antifluorite dilithium oxide, at p = 8 GPa by PBEsol (remark: without LO-TO splitting) => top zone-centre optical mode 586 cm-1 [measured: Li2O (antifluorite, Fm-3m) at ambient pressure: highest zone-centre phonon = 520 cm⁻¹ (powder, Raman spectroscopy)]
ZrMoN (space group No. 156) by r2SCAN => volume 14 Å3/atom
YB6 (space group Pm-3m), at 5 GPa by r2SCAN => volume 10 Å3/atom
WMo2 (space group No. 139) by PBEsol => ρ(300 K) 6 micro-ohm cm
CoCuAl3 (space group No. 156) by PBEsol => volume 14 Å3/atom
wurtzite zinc monosulfide, uniaxial strain ∥ [0001]: +0.8% by PBE => E(ε) − E(0) 0.448 meV per atom, longitudinal stress in uniaxial tension (+) or compression (−) 0.947 GPa
ScMgGe (space group No. 194) by PBEsol => volume 19 Å3/atom
HfZr3Al2C2 (space group No. 156) by PBEsol => compression modulus 135 GPa
cadmium(II) telluride by PBE => volume 36 Å3/atom [measured: volume = 34.01 Å³/atom (diffraction)]
B2 cobalt monoaluminide (space group No. 221), at p = 3 GPa by EAM (force field) => volume 11 Å3/atom
Ti3InN4 (space group No. 221) by LDA => formation energy per atom -1.4 eV atom⁻¹
CsRbF2 (space group P4/mmm) by PBE => volume 27 Å3/atom